Q: What does DFT-r2SCAN give for a neutral zinc vacancy in a sheet of ZnSnSeTe (36-atom cell, from the pure elements)?
A: The formation energy E_f is 1.89 eV.

When ZnSiO3 (C2/c) is measured, the volume is 11.05 Å³/atom (diffraction).
Task: estimate the MACE-MPA-0+D3(BJ) (machine-learned potential) result for rhombohedral ZnSiO3 in R3m.
Answer: volume per atom 9.6 Å3/atom

Task: estimate the DFT-HSE06 result for a slab cut parallel to the (100) plane of potassium palladium sulfide K2PdS2 (about 9 Å thick, with Na for the outermost K).
Answer: calculated band-gap energy 0.00 eV

Task: estimate the r2SCAN+D4 result for neutral aluminum on the gallium site in tetragonal beryllium gallium aluminum telluride BeGaAlTe4 in I-4 (35-atom cell, from the pure elements) (remark: doubtful: it includes the strain energy of another functional's geometry).
Answer: formation energy E_f -0.35 eV

Q: What does HSE06+D3 give for a sheet of HRhS2 in Pmn21 (3 layers)?
A: The z_max − z_min of the atomic positions is 21.79 angstrom and the mean layer spacing is 7.845 angstrom.

Task: estimate the rev-vdW-DF2 result for pyrite-type LiO2 (001) (9.6 Å film).
Answer: VBM depth below vacuum 4.96 eV

Q: What does DFT-PBEsol give for a gold-on-zinc substitution (site 2 of 3) in trigonal Zn3Cd3Se5Te in P3m1 (1 in 12) (remark: doubtful)?
A: The total spin magnetic moment of the cell is 0.361 μB and the largest atomic spin magnetic moment is 0.063 μB.

Q: What does DFT-HSE06 give for a niobium-on-titanium substitution (site 2 of 2) in tetragonal Ti2MoAl5 intermetallic in P4/mmm (1 in 8)?
A: The average DOS within approximately ±0.4 eV of the Fermi level is 0.396 states/eV per atom.

Q: What does DFT-r2SCAN give for rhombohedral lithium iridium chloride Li2IrCl6 in R-3?
A: The magnetic moment is 0.11 Bohr magnetons per atom.

Q: What does r2SCAN+rVV10 give for the (10-11) surface of Ir4Ni in R-3m (4.6 Å film)?
A: The workfunction is 5.41 eV.

Q: What does r2SCAN+D3(BJ) give for monoclinic barium strontium rhodium oxide BaSrRhO3 (100) in C2/m (19.6 Å film)?
A: The average DOS within approximately ±0.2 eV of the Fermi level is 0.353 states/eV per atom.

Q: What does r2SCAN+D3(BJ)-ATM give for monoclinic Sn2GeS2Se4 in C2/m?
A: The volume per atom is 24.3 Å3/atom.

Q: What does SevenNet-0 (machine-learned potential) give for tetragonal barium silver oxide BaAg2O2 in I4_1/amd?
A: The volume per atom is 19.5 Å3/atom.

Task: estimate the DFT-PBEsol result for HfTiFeIr in F-43m.
Answer: Debye temperature derived from elastic moduli 307.9 K

Task: estimate the LDA (VWN) result for Sb substituting for Se in CrSeI in P21/m (1 in 8).
Answer: total spin magnetic moment of the cell 23 μB and largest atomic spin magnetic moment 2.863 μB

Task: estimate the DFT-HSE06 result for a barium-on-cesium substitution in tetragonal Cs2AsBr5 in I4mm (1 in 8) (remark: doubtful: a missing or small moment may come from starting with too little spin, or none).
Answer: substitution energy -0.31 eV

Task: estimate the HSEsol result for a neutral oxygen interstitial defect in monoclinic V3WSeTe7 in Cm (36-atom cell).
Answer: total spin magnetic moment of the cell 11.86 μB and largest atomic spin magnetic moment 1.663 μB

Q: What does PET-OMat-S (machine-learned potential) give for rhombohedral Co2AgAl4 intermetallic in R3m?
A: The lowest q = 0 optical phonon frequency ν_opt (minus sign if imaginary) is 50.10 cm-1.

Task: estimate the TM result for a slab cut parallel to the (001) plane of ScZnIn2 intermetallic (about 7 Å thick ({0001} on the underlying hexagonal axes), with Hg for the outermost In).
Answer: average DOS within approximately ±0.2 eV of the Fermi level 0.572 states/eV per atom

Q: What does DFT-PBEsol give for a mercury-on-indium substitution in orthorhombic LaNi2In intermetallic in Pmma (1 in 8)?
A: The average DOS within approximately ±0.4 eV of the Fermi level is 0.671 states/eV per atom.

Q: What does DFT-HSE06 give for a (10-10) slab of hexagonal TiCu3 intermetallic in P6_3/mmc (9.2 Å film)?
A: The calculated band-gap energy is 0.00 eV.

Q: What does DFT-HSE06 give for monoclinic Au8In intermetallic in C2/m (remark: doubtful)?
A: The average DOS within approximately ±0.2 eV of the Fermi level is 0.246 states/eV per atom.

Task: estimate the DFT-HSE06 result for orthorhombic Fr2Ga3 intermetallic in Fmmm.
Answer: calculated highest occupied to lowest unoccupied eigenvalue gap 0.173 eV

Task: estimate the DFT-r2SCAN result for an arsenic-on-germanium substitution in cubic ordered Si0.5Sn0.375Ge0.125 in P-43m (1 in 4).
Answer: average DOS within approximately ±0.4 eV of the Fermi level 0.161 states/eV per atom